First-principles data

Cd<sub>2</sub>HgSe<sub>2</sub>Te (Cm, #8) was studied in PET-OMAD-S (machine-learned potential), where its formation energy equals -0.4 eV/atom.

When ZnO (P63mc) is measured, the volume is 11.80 Å³/atom (diffraction). ZnO (P3m1) was studied in BEEF-vdW, where its volume per atom equals 13 Å3/atom.

the magnesium cadmium mercury telluride MgCdHgTe<sub>3</sub> (Cm, #8) was studied in DFT (r2SCAN), where its volume per atom equals 35 Å3/atom.

Within TM, intermetallic CaYPd<sub>4</sub>Ga<sub>2</sub> (P-6m2, #187) is found to have a formation energy of -0.7 eV/atom.

Within hybrid DFT (HSE06), RhNi2Al3 (P-3m1) is found to have a lowest optical phonon frequency at Γ (imaginary shown as negative) of 132.5 cm^-1.

NaScTe2 (R-3m) was studied in DFT (PBEsol) (remark: doubtful), where its direction-averaged optical dielectric constant equals 9.831, its lattice thermal conductivity at 300 K, averaged over x, y and z equals 2.477 W/m-K, its κ<sub>L</sub> perpendicular to c at 300 K equals 2.955 W/m-K, its κ<sub>ph</sub> ∥ c at 300 K equals 1.520 W/m-K, its mean phonon thermal conductivity κ<sub>ph</sub> at 300 K, excluding phonon-isotope scattering equals 2.510 W/m-K and its polarization-averaged long-wavelength refractive index equals 3.135.

Within DFT (PBEsol), beta-cristobalite SiO<sub>2</sub> (I-42d, #122) (strained +4.5% in shear between [110] and [001]) is found to have a lowest optical phonon frequency at Γ (imaginary shown as negative) of 118.1 cm^-1.

Within DFT (PBEsol), the titanium hafnium tungsten carbide TiHfWC<sub>3</sub> (Imm2, #44) is found to have a volume per atom of 11 Å3/atom.